GaBaLiP2 in I-4m2, +1% axial strain in the [001] direction
functional: HSE06@PBE
calculated bandgap: 1.18 eV

high cristobalite (SiO2), at 3 GPa
functional: rev-vdW-DF2
remark: doubtful
harmonic mean of the directional hole effective masses: 1.513 m0

cubic Ti2C, -3% biaxial strain parallel to (001), zero out-of-plane strain
functional: GFN1-xTB (tight binding)
E_strain: 34.65 meV/atom
half-trace of the in-plane stress tensor (compression negative): -16.07 GPa

Ta2ScLaO8 in P2, keeping the LaYTa2O8 lattice
functional: PBE
remark: doubtful
harmonic mean of the directional hole effective masses: 3.362 m0

CuAu-ordered AlGaN2 in P-4m2
functional: TASK
harmonic mean of the directional hole effective masses: 0.532 m0

KMgSb in P4/nmm
functional: r2SCAN
atomic volume: 32.0 Å³/atom
expt.: volume = 31.65 Å³/atom (diffraction)

Nb2Hf2ZrN5 in R3m
functional: LDA
remark: doubtful: it includes the strain energy of another functional's geometry
formation enthalpy: -2.07 eV per atom

beta-NaS in P63/mmc, +1.5% isotropic strain within the (11-20) plane
functional: PBEsol
remark: doubtful
static k value: 8.1